HSE06 run on Hf4IrAu (space group P4/mmm), [001] axis strained uniaxially by +1% (remark: without LO-TO splitting) finished: highest zone-center phonon = 185 cm⁻¹
PET-OMat-S (machine-learned potential) run on CuS (space group P63mc), +1.2% (0001) biaxial strain (remark: without LO-TO splitting) finished: highest zone-center phonon = 308 cm⁻¹; vs experiment: CuS (hexagonal covellite, P63/mmc): highest zone-centre phonon = 474.6 cm⁻¹ (powder, nanostructure, Raman spectroscopy)
r2SCAN run on AgTlGeF6 (space group P312), -4.5% (0001) biaxial strain (remark: without LO-TO splitting) finished: highest zone-center phonon = 604 cm⁻¹
SevenNet-l3i5 (machine-learned potential) run on ScCuSnS3 (space group P21/m), in the YCuSnS3 lattice (remark: without LO-TO splitting) finished: highest zone-center phonon = 273 cm⁻¹
HSE06 run on ScIn4N5 (space group I-4m2) (remark: without LO-TO splitting) finished: highest zone-center phonon = 644 cm⁻¹
r2SCAN run on Tl2LiAgThO4 (space group Cm) (remark: without LO-TO splitting) finished: highest zone-center phonon = 669 cm⁻¹
PET-OMat-S (machine-learned potential) run on Ti6PdAs2 (space group P-62m) (remark: without LO-TO splitting) finished: highest zone-center phonon = 291 cm⁻¹
LDA run on B33 NiTi (space group Cmcm), -1.5% biaxial strain in the (001) plane (remark: without LO-TO splitting) finished: highest zone-center phonon = 272 cm⁻¹
PBEsol run on Pb3SO4I2 (space group Amm2) (remark: without LO-TO splitting) finished: highest zone-center phonon = 640 cm⁻¹
PBEsol run on Pd3Co2CuIn6 (space group R-3) (remark: without LO-TO splitting) finished: highest zone-center phonon = 219 cm⁻¹
MACE-MPA-0 (machine-learned potential) run on Ba5In (space group P4/mmm), +2.4% (100) biaxial strain (remark: without LO-TO splitting) finished: highest zone-center phonon = 82 cm⁻¹
SevenNet-0 (machine-learned potential) run on Li2Pb2PSb (space group R3m) (remark: without LO-TO splitting) finished: highest zone-center phonon = 225 cm⁻¹
PBEsol run on Nb4GaSi (space group I422), in the Zr4GaSi lattice (remark: without LO-TO splitting) finished: highest zone-center phonon = 295 cm⁻¹
PBEsol run on LiNbO3-type LiTaO3 (remark: without LO-TO splitting) finished: highest zone-center phonon = 907 cm⁻¹
PBEsol run on Sn2ZnO3 (space group P21/m) (remark: without LO-TO splitting) finished: highest zone-center phonon = 571 cm⁻¹
MACE-MPA-0 (machine-learned potential) run on Ta3Ga (space group Pm-3n) (remark: without LO-TO splitting) finished: highest zone-center phonon = 90 cm⁻¹
r2SCAN run on α-PbO2-type GeO2, -1.5% (001) biaxial strain (remark: without LO-TO splitting) finished: highest zone-center phonon = 851 cm⁻¹; vs experiment: unstrained GeO2 (rutile, P42/mnm): highest zone-centre phonon = 870 cm⁻¹ (B2g Raman)
PBEsol run on BeHg4Se5 (space group I-4), +2% biaxial (001) strain at constant perpendicular cell length (remark: without LO-TO splitting) finished: highest zone-center phonon = 415 cm⁻¹
PET-OMat-S (machine-learned potential) run on CsYTe2 (space group R3m) (remark: without LO-TO splitting) finished: highest zone-center phonon = 170 cm⁻¹
HSE06 run on InAlB2P4 (space group Pmm2), P = 10 GPa (remark: without LO-TO splitting) finished: highest zone-center phonon = 725 cm⁻¹
r2SCAN run on ZnSc2O (space group R3m), on the lattice of MgSc2O (remark: without LO-TO splitting) finished: highest zone-center phonon = 362 cm⁻¹
PBEsol run on InGa4P3Sb2 (space group R3m) (remark: without LO-TO splitting) finished: highest zone-center phonon = 353 cm⁻¹
PBEsol run on ZnPbGeO4 (space group Pmc21) (remark: without LO-TO splitting) finished: highest zone-center phonon = 542 cm⁻¹
PBEsol run on rhombohedral LaAlO3 (space group R-3c), [1-100] axis strained uniaxially by +2.4% (remark: without LO-TO splitting) finished: highest zone-center phonon = 736 cm⁻¹
PBEsol run on Ti4Mo3Cu (space group Pmmm) (remark: without LO-TO splitting) finished: highest zone-center phonon = 278 cm⁻¹
r2SCAN run on MgHg3S2Te2 (space group Pm), +0.8% (001) biaxial strain (remark: without LO-TO splitting) finished: highest zone-center phonon = 344 cm⁻¹
PBEsol run on Ba2OTe (space group P4/nmm), sheared by +3% between the [001] and [100] axes (remark: without LO-TO splitting) finished: highest zone-center phonon = 378 cm⁻¹
SevenNet-l3i5 (machine-learned potential) run on KNaLiVTe4 (space group I-4) (remark: without LO-TO splitting) finished: highest zone-center phonon = 319 cm⁻¹
HISS run on NiB (space group P63/mmc) (remark: without LO-TO splitting) finished: highest zone-center phonon = 1193 cm⁻¹
rVV10 run on W4SeTe7 (space group Cm), +1.6% axial strain along [001] at fixed cross-section (remark: without LO-TO splitting) finished: highest zone-center phonon = 244 cm⁻¹
EAM (force field) run on Au5Pt (space group P4/mmm) (remark: without LO-TO splitting) finished: highest zone-center phonon = 128 cm⁻¹
PET-OMAD-S (machine-learned potential) run on ZnY (space group Pm-3m), in the MgY lattice (remark: without LO-TO splitting) finished: highest zone-center phonon = 98 cm⁻¹